Compound, Symmetry, measured, Theory, Bulk modulus B0 [GPa]
Ba2WRe2O12, C2/c, -, r2SCAN, 31
Na8GdGa6Ge5O24(CH4)(BH4), P2, -, r2SCAN, 33
Cu2MgGeSe4, Pmn21, -, r2SCAN, 62
ordered CuAlTe1.5Se0.5, Pmn21, -, r2SCAN+rVV10, 62
LaZnSnO, P4/nmm, -, PBEsol, 62
ordered Ta0.5Nb0.5S2, Pm, -, r2SCAN+rVV10, 52
Fe5O8, C2/m, -, r2SCAN+U, 162
ordered GaSb0.5P0.5, I-42d, -, r2SCAN+rVV10, 71
TaMoAs, P4/nmm, -, r2SCAN+rVV10, 135
Ti7WC8, P4332, -, r2SCAN, 281
2H-VSe2, -, "VSe2 (1T trigonal, P-3m1): bulk modulus 46.5 GPa (300 K, high-pressure powder x-ray diffraction)", r2SCAN+rVV10, 43
TlLa2O2, I4/mmm, -, PBEsol, 55
Ca16Hf15TeO48, P1, -, r2SCAN, 159
Sr7CrTa4V4O24, Cmm2, -, r2SCAN+U, 164
KBa12Sr3Ir8Ta8O48, F-43m, -, r2SCAN, 191
SmInO3, Pnma, -, r2SCAN, 166
Ru2Ga5Ge, Pnnm, -, PBEsol, 123
Ba3La2Sc5O13, P4/mmm, -, r2SCAN, 134
LiHf3NiPd2AlSn2, Imm2, -, r2SCAN, 132
CaI2, P-3m1, -, r2SCAN+rVV10, 14
Mn15O16, I41/amd, -, r2SCAN+U, 150
fergusonite LuNbO4, C2/c, -, r2SCAN, 162
MgZrCl6, P-31c, -, r2SCAN+rVV10, 17
LiNiCuZnSb2, I212121, -, r2SCAN, 84